Computed values

At the r²SCAN+rVV10 level, barium arsenate in R-3m shows an average volume per atom of 15.6 Å^3/atom. In experiments on it, the volume is 15.63 Å³/atom (diffraction).
At the DD-r²SCANH with spin-orbit coupling level, CuInGeSe4 in I-4 shows an offset of the lowest direct gap above the band gap computed with DD-r²SCANH of 0.00 eV.
According to HSE06, Li2 Mg3 Si2 in R3m has a computed band gap of 0.38 eV.
At the r2SCAN level, Hg1 Ni1 Pr1 in Cmcm (remark: with spin-orbit coupling) shows a decomposition energy ΔE_d (compound minus competing phases) of 28 meV per atom.
According to r2SCAN, ScRh4In3 in I4/mmm has a magnetic moment per atom of 0.00 μB per atom.
According to r2SCAN, the (0001) surface of B2 O6 Sn1 Zn1 in R-3 (remark: may be polar) has a surface energy γ of 2.23 J/m².
According to r²SCAN+rVV10, the (111) surface of fluorophenol in P21 has a surface energy γ of 0.19 J/m².
According to the RPA on formation and cohesion (on r²SCAN's orbitals), F5 Li2 Sb1 in Cm has an E_coh (RPA) of 3.89 eV atom⁻¹ and a formation energy from exact exchange plus RPA correlation (EXX+RPA) of -2.737 eV atom⁻¹.
According to HSE06 fit to orders, CuMnVO4 in Cmcm (transition: Néel) has a molecular-field Néel point (HSE06 fit to ordered spin states) of 50 K, a HSE06 Weiss constant from a fit to ordered spin states of -42 K, a width of the magnon spectrum from mapping HSE06 energies of magnetic orders onto a spin model of 5 meV and a magnon speed from a fit to HSE06 energies of magnetic configurations of 2.08 km s⁻¹.
According to r2SCAN, chalcopyrite magnesium silicon arsenide in I-42d has a r2SCAN electronic dielectric constant of 8.66.
At the r2SCAN level, the (101) surface of Mg4 Rb1 Sn3 in P4/mmm shows a vacuum work function of 2.98 eV.
At the r2SCAN level, Cu1 Dy2 Ge4 O12 in P-1 shows an average volume per atom of 13.2 Å^3/atom. In the lab, it shows a volume of 13.24 Å³/atom (diffraction).
According to r2SCAN, Mn1 Pt2 in I41/amd has a shear modulus of elasticity of 89 GPa and an E of 232 GPa.
According to HSE06, Bi2 Se5 Sr2 in P-3m1 has a computed E_g (direct) of 1.24 eV and a computed E_g^SOC of 0.59 eV.
At the r²SCAN+rVV10 level, As1 S3 Sc4 in I4/mmm shows a shear modulus of elasticity of 63 GPa and an E of 157.2 GPa.
At the r²SCAN, harmonic level, Fe4 Pt1 in I4/m shows a softest optical mode frequency at the Γ point (r2SCAN, negative for an unstable mode) of 150 cm^-1, a r2SCAN wavenumber of the highest optical mode at Γ excluding the non-analytical term of 287 cm^-1, a r2SCAN minimum phonon frequency ω_min over cell-doubling modes (< 0 if imaginary) of 74 cm^-1, a softest unstable phonon frequency calculated with the r2SCAN functional (negative, or 0 if there is none) of 0 cm^-1, a highest frequency in the r²SCAN phonon dispersion of 297 cm^-1 and a mode-averaged phonon frequency ω_avg from the r2SCAN meta-GGA of 201 cm^-1.
According to r2SCAN, cubic potassium hexafluorosilicate has a magnetic moment per atom of 0.00 μB per atom.
At the r²SCANh level, Ta3O8 in Pmma shows an enthalpy of formation of -2.85 eV atom⁻¹.
According to r2SCAN, Ir1 Zr4 in I4/m has a magnetic moment per atom of 0.00 μB per atom.
According to HSE06, Ca4 K2 O21 Si8 in P-1 has a computed band gap of 6.39 eV.
At the r2SCAN level, Pd3 Th1 in Pm-3m shows a magnetic moment per atom of 0.00 μB per atom.
According to r²SCAN+U, F6 Fe1 Tl1 in R-3 has a shear modulus of elasticity of 22 GPa and an E of 52 GPa.
According to r2SCAN, Hg1 Pb3 Zr5 in P63/mcm has a K_0 of 107 GPa.
According to r2SCAN, the (01-12) surface of Ca2 Cu1 Pd3 in R-3m has a surface energy γ of 1.15 J/m².
At the r²SCAN+U level, Cu3 O6 V1 in Cmc21 shows an average volume per atom of 12.5 Å^3/atom.
At the HSE06 level, As1 P1 Sn1 Zn1 in I212121 shows a computed band gap of 1.14 eV.
According to r²SCAN+rVV10, Cs1 Ga2 in P21/m has an enthalpy of formation of -0.14 eV atom⁻¹.
According to r2SCAN, Pd3S in Cmcm has an average volume per atom of 15.8 Å^3/atom.
At the G0W0 from r²SCAN level, O17 Ra8 Sb4 in Cm shows a lowest direct QP gap from one-shot GW starting from r2SCAN of 4.11 eV and a G₀W₀/r²SCAN gap difference E_g(direct) − E_g(fundamental) of 0.35 eV.
According to r2SCAN, Al10 Mg1 O16 in R3m has an enthalpy of formation of -3.27 eV atom⁻¹.
According to r2SCAN, the (110) surface of ordered W0.25Mo0.75 in Fm-3m has a vacuum work function of 4.63 eV.
According to derived from the RPA on a second structure type (on r²SCAN's orbitals), La1 Rh1 Te1 in F-43m has an abs(ΔE_RPA) vs. the ZrBeSi-type phase of 6 meV per atom.